Simulation summary

Within r²SCAN, cubic RuTe$_2$ is found to have an atomic volume of 22.3 Å³ per atom. As measured, RuTe2 (Pa-3) has a volume of 21.75 Å³/atom (diffraction).
Sc3N2S (space group P63/mmc) was studied in r2SCAN+rVV10, where its atomic volume equals 13.2 Å³ per atom.
Ca4GdSe5 (space group #87) was studied in r²SCAN, where its atomic volume equals 25.7 Å³ per atom.
Within r2SCAN+rVV10, Sc$_4$SbTe$_3$ (space group P$\bar{3}$m1) is found to have an atomic volume of 25.1 Å³ per atom.
Ti2AlN (space group P63/mmc) was studied in r²SCAN, where its atomic volume equals 13.1 Å³ per atom.
Within r²SCAN, Nb$_2$OsB$_2$ (space group P4/mnc) is found to have an atomic volume of 11.9 Å³ per atom.
Within r2SCAN+rVV10, MgHgZn$_2$Se$_4$ (space group I$\bar{4}$2m) is found to have an atomic volume of 24.8 Å³ per atom.
LaPdP (space group P6$_3$/mmc) was studied in r²SCAN, where its atomic volume equals 21.1 Å³ per atom.
BaAg$_3$Cd$_2$ (space group P6/mmm) was studied in r²SCAN, where its atomic volume equals 24.2 Å³ per atom.
Zr$_3$FeCo$_8$ (space group P$\bar{4}$m2) was studied in r²SCAN, where its atomic volume equals 13.4 Å³ per atom.
Within r²SCAN, PaSc$_3$Os$_4$ (space group Im$\bar{3}$m) is found to have an atomic volume of 17.4 Å³ per atom.
olivine MnFeSiO$_4$ was studied in r2SCAN+U, where its atomic volume equals 11.3 Å³ per atom.
TmMn$_2$ (space group P6$_3$/mmc) was studied in r²SCAN, where its atomic volume equals 19.2 Å³ per atom.
TiW$_3$P$_4$ (space group Pm) was studied in r²SCAN, where its atomic volume equals 14.8 Å³ per atom.
beta-HfF$_4$ was studied in r²SCAN, where its atomic volume equals 12.0 Å³ per atom. Experimentally, HfF4 (C2/c) has a volume of 11.89 Å³/atom (diffraction).
Within r²SCAN, Er$_2$Rh$_{12}$Ge$_7$ (space group P$\bar{6}$) is found to have an atomic volume of 15.5 Å³ per atom.